Formula  Symmetry  Case  Theory  Remark  Result  measured
monoclinic LaAg6Al6  C2/m  -  r²SCAN  -  lattice parameter a 10.86 Å; unit-cell parameter b 9.174 Å; c lattice constant 5.360 Å  -
tetragonal BaPt2Zn2  I4/mmm  K-for-Ba substitution, 1 in 5  r²SCAN  -  lattice parameter a 4.360 Å; c lattice constant 10.88 Å; mean dopant–neighbour distance over the 16 closest atoms 3.417 Å; per-atom volume change ΔV/V0 -0.977 %  -
cubic Y3AlN  Pm-3m  In-for-Al substitution, 1 in 8  r²SCAN  -  lattice parameter a 4.774 Å; mean dopant–neighbour distance over the 12 closest atoms 3.402 Å; per-atom volume change ΔV/V0 0.317 %  -
DyCu4Al8  C2/m  -  PBEsol  -  lattice parameter a 10.12 Å; unit-cell parameter b 8.714 Å; c lattice constant 5.084 Å  -
monoclinic Ag2In2SO3  Pm  -  PBEsol  -  lattice parameter a 5.822 Å; unit-cell parameter b 3.413 Å; c lattice constant 6.675 Å  -
hexagonal SrCo2Al9  P6/mmm  -  r²SCAN  -  lattice parameter a 7.851 Å; c lattice constant 3.898 Å  a = 7.899, c = 3.916 Å (powder XRD)
monoclinic Zr2CoGe2  C2/m  -  r²SCAN  -  lattice parameter a 9.881 Å; unit-cell parameter b 3.961 Å; c lattice constant 9.654 Å; β (conventional cell) 117.4 degrees  -
hexagonal InSb2  P6/mmm  -  r²SCAN  doubtful: the k-mesh, or the interpolation on it, may be too coarse  lattice parameter a 5.572 Å; c lattice constant 3.115 Å  -
TiAlIr2Co4  Pmm2  -  PBEsol  -  lattice parameter a 3.657 Å; unit-cell parameter b 3.703 Å; c lattice constant 7.072 Å; mass per unit volume 12.05 g/cc; average nearest-neighbour interatomic distance 2.492 Å; average nearest-neighbor distance around Al (CN = 12) 2.530 Å  -
cubic WCr3  Fm-3m  -  r²SCAN  -  lattice parameter a 5.857 Å  -
orthorhombic BiF3  Cmcm  -  r²SCAN  -  lattice parameter a 3.818 Å; unit-cell parameter b 7.867 Å; c lattice constant 7.248 Å; mass per unit volume 8.115 g/cc; average nearest-neighbour interatomic distance 2.305 Å; separation of the closest pair of atoms 2.214 Å  BiF3 (cubic, Fm-3m): density 8.3 g/cm³ (298 K)
Zr8N7  C2/m  S substituting for N (site 4 of 4), 1 in 14  r²SCAN  -  lattice parameter a 11.34 Å; unit-cell parameter b 6.559 Å; c lattice constant 5.666 Å; mean dopant–neighbour distance over the 6 closest atoms 2.446 Å; per-atom volume change ΔV/V0 2.658 %  -
tetragonal Cs3MnH5  I4/mcm  Rb-for-Cs substitution (8-fold site), 1 in 12  HSE06  -  lattice parameter a 8.353 Å; c lattice constant 12.62 Å; mean dopant–neighbour distance over the 8 closest atoms 3.130 Å; per-atom volume change ΔV/V0 -1.151 %  -
tetragonal ordered Cd0.75Hg0.25S  P-4m2  Sb-for-S substitution (next to 4 Cd), 1 in 16  r²SCAN  -  lattice parameter a 4.164 Å; c lattice constant 12.01 Å; mean dopant–neighbour distance over the 4 closest atoms 2.753 Å; per-atom volume change ΔV/V0 1.920 %  -
Ti6CoIn2  P-62m  Sn substituting for In, 1 in 6  r²SCAN  -  lattice parameter a 7.576 Å; c lattice constant 3.169 Å; mean dopant–neighbour distance over the 11 closest atoms 2.936 Å; per-atom volume change ΔV/V0 -0.160 %  -
tetragonal Rb2HgO2  I4/mmm  N-for-O substitution, 1 in 18  r²SCAN  -  lattice parameter a 4.142 Å; c lattice constant 14.28 Å; average nearest-neighbor distance at the doped site 1.967 Å; per-atom volume change ΔV/V0 0.551 %  -